Computed values

Pt3Se4Te2 (Cm), at 3 GPa by HSE06+D3(BJ) → theoretical E_gap 0.00 eV
PdAu2Fe4 (Cmmm, #65) by PBEsol+DMFT → theoretical E_gap 0.00 eV
LaGa2Si2 (P-3m1, #164) by BEEF-vdW → theoretical E_gap 0.00 eV
Cu2NiSn (R3m, #160), at a pressure of 2.5 GPa by HSE06 → theoretical E_gap 0.00 eV
B5N4Sb (Imm2, #44), at the lattice parameters of B5N4As by HSE06 → theoretical E_gap 0.00 eV
CsMg3CdBi3 (Pmm2, #25) by SCAN0 → theoretical E_gap 1.52 eV
PtAgF6 (P-31c, #163) by r2SCAN → theoretical E_gap 0.00 eV
Cd2Al2S2Se3 (P-3m1, #164) by DD-RSH-CAM → theoretical E_gap 1.88 eV
LiY2RuO6 (P2_1/c, #14), at the lattice parameters of LiLa2RuO6 by r2SCAN → theoretical E_gap 1.13 eV
RaSiCl6 (R-3, #148) by MS1 → theoretical E_gap 3.86 eV
AlGa2N3 (P-3m1, #164) by LDA → theoretical E_gap 1.46 eV [measured: AlGa2N3 (alloy, P63mc): band gap = 4.09 eV (film, photoluminescence peak)]
MgSnSe2 (P-6m2, #187), at the lattice parameters of MgZnSe2 by HSE03 → theoretical E_gap 0.00 eV
Na2O (R-3m, #166) by r2SCAN+rVV10 → theoretical E_gap 1.47 eV
HSbTe2 (C2/m, #12) by ωB97X → theoretical E_gap 4.77 eV
AuCuBr6 (R-3, #148) by HSE06 (remark: doubtful) → theoretical E_gap 0.41 eV
Sr2ZrPt3Sb4 (P-4m2), +2.4% biaxial strain in the (001) plane by r2SCAN → theoretical E_gap 0.00 eV
TiZnCd2 (P4/mmm, #123) by HSE03 → theoretical E_gap 0.00 eV
PbMg2Se2Te (Immm, #71) by LDA → theoretical E_gap 0.55 eV
Cd4Zn2S3Te3 (Cm, #8), biaxially strained by -0.5% in the (001) plane by HSE06 → theoretical E_gap 1.01 eV
La3Ni2N6 (I4/mmm, #139), at the lattice parameters of La3Ni2O6 by HSE06 → theoretical E_gap 0.00 eV
Mo3S4Se2 (Cm, #8) by M05-2X → theoretical E_gap 3.62 eV
MgCdSn4O6 (Pm, #6), biaxially strained by +2% in the (001) plane by rev-vdW-DF2 → theoretical E_gap 0.64 eV
PbZn3S2Se2 (Cmm2, #35) by HSE06 → theoretical E_gap 1.53 eV
CoSn2 (I4/mcm, #140) by WC → theoretical E_gap 0.00 eV